DFT results

Ba₂O₆PaSc in R3̄ was studied in r2SCAN+rVV10, where its volume equals 15.4 Å³ per atom.
Ca$_{2}$CdBiAs in Cmc2$_{1}$ was studied in HSE06 with spin-orbit coupling, where its share of the conduction edge's spins on one axis in HSE06 equals 86 %, its spin splitting at the conduction edge in HSE06 equals 32 meV, its band gap with spin-orbit coupling in HSE06 equals 0.55 eV, its spin splitting at the valence edge in HSE06 equals 17 meV, its Rashba coefficient of the conduction edge in HSE06 equals 1.05 eV Å and its Rashba coefficient of the valence edge in HSE06 equals 0.75 eV Å.
RhBe3 in P-3m1 was studied in linear response in r2SCAN, where its electron-phonon coupling λ equals 0.53.
PbSb$_{2}$S$_{4}$ in R-3m was studied in HSE06, where its formation energy equals -0.27 eV per atom.
YPt$_{2}$Al$_{2}$ in I4/mmm was studied in r2SCAN, where its magnetic moment equals 0.00 μB per atom.
Within r2SCAN+rVV10, from the optical spectrum, 1T-zirconium ditelluride is found to have a plasma energy of the free electrons of 1.66 eV.
Within r2SCAN, GaTiO$_{3}$I in R-3 is found to have a computed Kane energy of the transition across the least direct gap of 0.08 eV.
Within r2SCAN, LiCa$_{2}$Pd$_{2}$ in Immm is found to have a formation energy of -0.60 eV per atom.
Within r2SCAN, Pt2As3P in R-3 is found to have a density of 10.23 g/cm³, an energy above competing phases of 29 meV/atom and a cohesive energy of 4.51 eV/atom.
full-Heusler Ru$_{2}$TiAl was studied in r2SCAN, where its formation energy equals -0.83 eV per atom.
Within evGW0, MoTeO$_{5}$ in Ima2 is found to have a computed band gap of 4.44 eV.
Tl2TeCl6 in Fm-3m was studied in r2SCAN, where its formation energy equals -0.97 eV per atom.
cesium iron pyrophosphate (CsFeP$_{2}$O$_{7}$) in P2$_{1}$/c was studied in r2SCAN+U, where its formation energy equals -2.40 eV per atom.
ferroelectric LN in R3c was studied in r2SCAN, where its volume equals 10.6 Å³ per atom. In experiments on it, the volume is 10.62 Å³/atom (diffraction).
Within r2SCAN, of the electrons alone, at long wavelengths, RbSbS$_{2}$ in C2/c is found to have a birefringence of 0.734 and a refractive index of 2.199.
Within HSE06, AgBiCl₂Se in Cmcm is found to have a computed band gap of 1.96 eV.